We ran r²SCAN on Pd substituting for Co in ErCoIn5 (P4/mmm) (1 in 4) and found that its maximum atom-resolved spin moment is 2.703 μ_B. When a rhombohedral InNiO₃(11-20) slab (R3c, No. 161) (7.8 Å thick film) is calculated with r2SCAN+rVV10, the maximum atom-resolved spin moment is 1.056 μ_B. When tetragonal MnZnCr₄S₈ (I-4m2, No. 119) is calculated with r²SCAN, the maximum atom-resolved spin moment is 4.214 μ_B. When the (11-20) surface of RbCrVCl6 (P312) (6.2 Å film) is calculated with r²SCAN, the maximum atom-resolved spin moment is 3.441 μ_B. When the (110) surface of BaCuMnSe3 (Cmcm) (3.8 Å film) is calculated with optB88-vdW, the maximum atom-resolved spin moment is 3.946 μ_B. When SrCuF4 (I4/mcm) is calculated with vdW-DF-C09, the maximum atom-resolved spin moment is 0.000 μ_B. When Co substituting for Cr (site 1 of 2) in HfNb2Cr2N5 (R3m) (1 in 8) is calculated with r²SCAN, the maximum atom-resolved spin moment is 2.526 μ_B. We ran r²SCAN on an orthorhombic Mn₃Ga₂Al(100) slab (Cmmm, No. 65) (7.6 Å thick film) and found that its maximum atom-resolved spin moment is 3.931 μ_B. When the (010) surface of CsVSSe2 (P-1) (13.1 Å film) is calculated with r2SCAN+rVV10, the maximum atom-resolved spin moment is 1.439 μ_B. When trigonal CrSeBr (P3m1, No. 156) is calculated with DFT-LDA, the maximum atom-resolved spin moment is 3.354 μ_B. When neutral interstitial Mg in monoclinic MgZn₃W₄O₁₆ (P2, No. 3) (24-site supercell) is calculated with HLE16 (remark: doubtful: a missing or small moment may come from starting with too little spin, or none), the maximum atom-resolved spin moment is 0.024 μ_B. We ran GGA-PBEsol on neutral antisite Ni on the Mg sublattice (site 1 of 3) in rhombohedral Mg₅Ni₃O₈ (R-3m, No. 166) (32-site supercell) and found that its maximum atom-resolved spin moment is 1.530 μ_B. When Gd replacing Ta in rhombohedral double perovskite Ba₂BiTaO₆ (1 of 4 replaced) is calculated with GGA-PBEsol, the maximum atom-resolved spin moment is 6.643 μ_B. When MgMnBi2S4Cl2 (C2/m) is calculated with GGA-PBEsol (remark: not the ground state), the maximum atom-resolved spin moment is 4.195 μ_B. When Ru replacing Sn in tetragonal Sr₂SnO₄ (P4₂/ncm, No. 138) (1 of 4 replaced) is calculated with r²SCAN (remark: doubtful), the maximum atom-resolved spin moment is 1.250 μ_B. When Nb replacing Si in thortveitite-type Y₂Si₂O₇ (1 of 6 replaced) is calculated with r²SCAN (remark: doubtful: two programs disagree under PBEsol), the maximum atom-resolved spin moment is 0.456 μ_B. We ran HSE on the (010) surface of La3Mn2N5 (Immm) (3.7 Å film) (remark: not the ground state) and found that its maximum atom-resolved spin moment is 3.128 μ_B. We ran TASK on cubic Fr₂NaFeCl₆ (Fm-3m, No. 225) and found that its maximum atom-resolved spin moment is 4.147 μ_B. When a neutral In monovacancy in a sheet of InSiTe₃ (30-site supercell) is calculated with SCAN+rVV10, the maximum atom-resolved spin moment is 0.199 μ_B. We ran r²SCAN on a trigonal KLiMnCl₆(11-20) slab (P312, No. 149) (6.2 Å thick film) and found that its maximum atom-resolved spin moment is 3.588 μ_B. In the lab, FeAsO4 (P21/c) shows an ordered moment of 4.01 μB (for Fe, 4.2 K, time-of-flight neutron powder diffraction). We ran HSE on FeAsO4 (Pmn21) (remark: not the ground state) and found that its maximum atom-resolved spin moment is 4.266 μ_B. When a monoclinic MoGe₂O₆(001) slab (C2/c, No. 15) (10.6 Å thick film) is calculated with HSEsol, the maximum atom-resolved spin moment is 0.525 μ_B. When a slab model of the (010) surface of LiFePb₂O₆ (thickness t ≈ 8 Å (ordered-cell indices), Sn substitution at the outermost Pb sites) is calculated with HSE, the maximum atom-resolved spin moment is 4.076 μ_B. When orthorhombic In₂CrTeO₈ (Cmmm, No. 65) is calculated with HSE, the maximum atom-resolved spin moment is 1.873 μ_B. When a tetragonal Li₂EuGeS₄(100) slab (I-42m, No. 121) (16.2 Å thick film) is calculated with HSE, the maximum atom-resolved spin moment is 6.941 μ_B. We ran GGA-PBEsol on vanadium replacing Zr in monoclinic ZrO₂ (1 of 8 replaced) (remark: doubtful: differences from other cells or methods may come from unequal k-meshes, smearings or other settings) and found that its maximum atom-resolved spin moment is 0.771 μ_B. When MnSbS2Cl (Pnma) is calculated with SOGGA11 (remark: not the ground state), the maximum atom-resolved spin moment is 4.425 μ_B. We ran r²SCAN on the (010) surface of NaMn3O6 (C2/m) (8.4 Å film) and found that its maximum atom-resolved spin moment is 3.288 μ_B. When rhombohedral TiTaV₂O₆ (R3, No. 146) is calculated with HSE (remark: doubtful), the maximum atom-resolved spin moment is 2.529 μ_B. When H substituting for O (site 3 of 4) in Pb2MoO5 (C2/m) (1 in 20) is calculated with HSE (remark: doubtful: two programs disagree under PBEsol), the maximum atom-resolved spin moment is 0.426 μ_B. We ran r²SCAN on a perovskite YRuO₃(100) slab (11.6 Å thick film) and found that its maximum atom-resolved spin moment is 0.675 μ_B, its average DOS within approximately ±0.2 eV of the Fermi level is 0.185 states/eV per atom and its spin polarisation near the Fermi level is -99.22 %. We ran HSE12 on orthorhombic CsRbIrClBr₅ (Imm2, No. 44) and found that its maximum atom-resolved spin moment is 0.770 μ_B.